PtGe2 (platinum digermanide) (Fm-3m, cubic), keeping the PtSn2 lattice by HSE12s+SOC => density of states within about 0.2 eV of the Fermi level 0.420 states/eV per atom, mean Fermi velocity 7.993 10⁵ m/s
FeB-type HfSi (Pnma) by SevenNet-l3i5 (machine-learned potential) => energy relative to the Cmcm structure -1.86 meV/atom
RhPb2 (Fm-3m, cubic) by PET-OMAD-S (machine-learned potential) => volume 23.5 Å³/atom; vs measured: RhPb2 (I4/mcm): volume 21.64 Å³/atom (diffraction)
Li2MgCdBiSb (Pmm2, orthorhombic) by PBEsol => formation energy -0.40 eV/atom
In4As3P (Cm) by PBEsol => formation energy -0.19 eV/atom
ordered Ga0.2Al0.8P (I-4, tetragonal), (110)-plane biaxial strain: +1% by PBEsol => lowest optical phonon at the zone centre (negative if imaginary) 131.3 cm⁻¹, mean electronic relative permittivity 8.768, long-wavelength refractive index (mean over directions) 2.961
ordered In0.5Ga0.5N (P2/m, monoclinic) by HSE06 => calculated smallest direct gap 1.726 eV; vs measured: In0.5Ga0.5N (alloy, wurtzite, P63mc): band gap 1.75 eV (film, 295 K, optical absorption)
Ba3PtAu2Sb3 (R32, rhombohedral), keeping the Ba3PtAu2As3 lattice by r2SCAN => mean distance to the nearest neighbour 2.860 Å, mean distance from the Sb site to its 3 nearest neighbours 2.578 Å
Cs2NaAlCl6 (Fm-3m, cubic) by HSE06+BSE => binding energy of the lowest direct exciton 0.862 eV, refractive index at 589 nm with excitons 1.832
Sr3Ag2Mg2P4 (P-3m1) by PET-OMat-S (machine-learned potential) => formation energy -0.86 eV/atom
CsAgS (P6_3/mmc, hexagonal) by r2SCAN => mean electron effective mass 0.15 m_e
BiInO2S (P4mm, tetragonal) by r2SCAN => calculated smallest direct gap 2.716 eV
MgZrN2 (R-3m, rhombohedral) by PBEsol => volume 11.3 Å³/atom
cubic sodium antimonide, -1% axial strain in the [001] direction by LDA => volume 24.3 Å³/atom; vs measured: unstrained Na3Sb (P63/mmc): volume 29.48 Å³/atom (diffraction)
CaAg3Ge (P4mm, tetragonal) by vdW-DF3-opt1 => volume 20.5 Å³/atom
Ir2AlSi (Fm-3m) by SevenNet-l3i5 (machine-learned potential) (remark: without LO-TO splitting) => highest zone-center phonon frequency 267 cm-1
Zn2Hg2Se2STe (Pm) by PET-OMat-S (machine-learned potential) => shear modulus (Hill average) 17.57 GPa, Young's modulus (Hill average) 46.80 GPa, highest zone-centre vibration of the computed cell 233.8 cm⁻¹, energy of mixing from Hg4Se2STe and Zn4Se2STe in the Pm structure 9.493 meV/atom, Poisson's ratio (Hill average) 0.332, longitudinal speed of sound in a polycrystal 3.298 km/s
Ta5W (P2/m, monoclinic) by r2SCAN => lattice constant a 2.848 Å, lattice constant b 4.622 Å, lattice constant c 8.032 Å, density 17.10 g/cm³, mean distance to the nearest neighbour 2.811 Å, mean distance from W to its 8 nearest neighbours 2.815 Å
Pd5Al7 (I4mm) by SG4 => volume 16.4 Å³/atom
CaPtN (P4/mmm, tetragonal) by r2SCAN (remark: doubtful) => electron-phonon coupling constant λ 0.130
Sc4C2SbP (P-6m2, hexagonal) by PET-OMat-S (machine-learned potential) (remark: without LO-TO splitting) => highest zone-center phonon frequency 528 cm-1
NbS2 (niobium disulfide) (P6_3/mmc, hexagonal), keeping the NbSe2 lattice by HSE06+D3(BJ) (remark: without LO-TO splitting) => highest zone-center phonon frequency 417 cm-1; vs measured: unstrained NbS2 (3-layer polytype, R3m): highest zone-centre phonon 450 cm⁻¹ (Raman spectroscopy)
K2IBr3 (C2/m) by PET-OMAD-S (machine-learned potential) => transverse speed of sound in a polycrystal 0.858 km/s, elastic Debye temperature 84.41 K
Cd5Se4Te (R-3m) by r2SCAN (remark: without LO-TO splitting) => highest zone-center phonon frequency 166 cm-1
HgZn4SeTe4 (Cm), +1.5% biaxial strain in the (001) plane by PBEsol => volume 28.2 Å³/atom
HfRuCoZn (F-43m, cubic) by OFR2 => formation energy -0.31 eV/atom
Ca2Co4B4ON (Cmmm), -1.2% uniaxial strain along [100] by PBEsol => volume 10.0 Å³/atom
SnSi3 (Pmn21) by PET-OMat-S (machine-learned potential) => highest zone-centre vibration of the computed cell 472.6 cm⁻¹
Ca4AlAs (P4/mmm, tetragonal) by PBEsol => lowest optical phonon at the zone centre (negative if imaginary) 69.60 cm⁻¹
HfVSe3Te (P3m1), on the lattice of HfSnSe3Te by rVV10 => density of states within about 0.2 eV of the Fermi level 0.750 states/eV per atom, spin polarisation near the Fermi level 75.60 %, largest spin moment on one atom 1.545 μB
CaPtPb2O6 (Cmmm, orthorhombic), +1.5% axial strain in the [100] direction by MS-B86bl => volume 14.8 Å³/atom
ScGa2AlN4 (P-42m, tetragonal) by PBEsol => lowest optical phonon at the zone centre (negative if imaginary) 181.5 cm⁻¹, mean electronic relative permittivity 6.008, long-wavelength refractive index (mean over directions) 2.451, birefringence (extraordinary less ordinary index) -0.022